First-principles data

Ta$_{4}$BTe$_{8}$ [Pbam] by r²SCAN+rVV10 (remark: without LO-TO splitting) → highest-frequency Γ mode without LO–TO splitting 708 cm-1
lanthanum selenide (La$_{3}$Se$_{4}$) [I$\bar{4}$3d] by r²SCAN+rVV10 (remark: without LO-TO splitting) → highest-frequency Γ mode without LO–TO splitting 169 cm-1
BaCuAsS$_{4}$ [I$\bar{4}$] by r²SCAN+rVV10 (remark: without LO-TO splitting) → highest-frequency Γ mode without LO–TO splitting 381 cm-1
Sr-In compound SrIn$_{4}$ [I4/mmm] by r2SCAN meta-GGA (remark: has imaginary modes; without LO-TO splitting) → highest-frequency Γ mode without LO–TO splitting 178 cm-1
La2Mo3O12 [P-421m] by r2SCAN meta-GGA (remark: without LO-TO splitting) → highest-frequency Γ mode without LO–TO splitting 976 cm-1
VSF3 [P21/c] by r²SCAN+U (remark: without LO-TO splitting) → highest-frequency Γ mode without LO–TO splitting 677 cm-1
cation-ordered rock-salt Li$_{3}$NbO$_{4}$ by r2SCAN meta-GGA (remark: without LO-TO splitting) → highest-frequency Γ mode without LO–TO splitting 827 cm-1
calcium vanadium oxide (Ca$_{6}$VO$_{8}$) [I4/mmm] by r²SCAN+U (remark: has imaginary modes; without LO-TO splitting) → highest-frequency Γ mode without LO–TO splitting 575 cm-1
FrCuPuS3 [Cmcm] by r²SCAN+rVV10 (remark: has imaginary modes; without LO-TO splitting) → highest-frequency Γ mode without LO–TO splitting 319 cm-1
barium strontium indium oxide (BaSr$_{2}$In$_{2}$O$_{6}$) [I4mm] by r2SCAN meta-GGA (remark: has imaginary modes; without LO-TO splitting) → highest-frequency Γ mode without LO–TO splitting 616 cm-1
K$_{2}$AuPO$_{4}$ [P2$_{1}$/m] by r2SCAN meta-GGA (remark: without LO-TO splitting) → highest-frequency Γ mode without LO–TO splitting 1139 cm-1
Sc2C [P-3m1] by r2SCAN meta-GGA (remark: without LO-TO splitting) → highest-frequency Γ mode without LO–TO splitting 442 cm-1
lanthanum chromium oxide (La$_{2}$CrO$_{6}$) [C2/c] by r2SCAN meta-GGA (remark: without LO-TO splitting) → highest-frequency Γ mode without LO–TO splitting 959 cm-1; vs expt.: highest zone-centre phonon 921 cm⁻¹ (powder, Raman)
CoF6Ir [No. 148] by r²SCAN+U (remark: without LO-TO splitting) → highest-frequency Γ mode without LO–TO splitting 622 cm-1
CsErZnSe3 [Cmcm] by r²SCAN+rVV10 (remark: without LO-TO splitting) → highest-frequency Γ mode without LO–TO splitting 236 cm-1
CaAl4Te7 [Pmn21] by r²SCAN+rVV10 (remark: without LO-TO splitting) → highest-frequency Γ mode without LO–TO splitting 364 cm-1